Computed values

Calculations on Ni4GdSi (space group Cmmm) with DFT-r2SCAN yield a net moment of 1.18 μB per atom. Experiment gives it a saturation moment per atom of 1.2 μB (powder, 5 K, magnetisation in 50 kOe).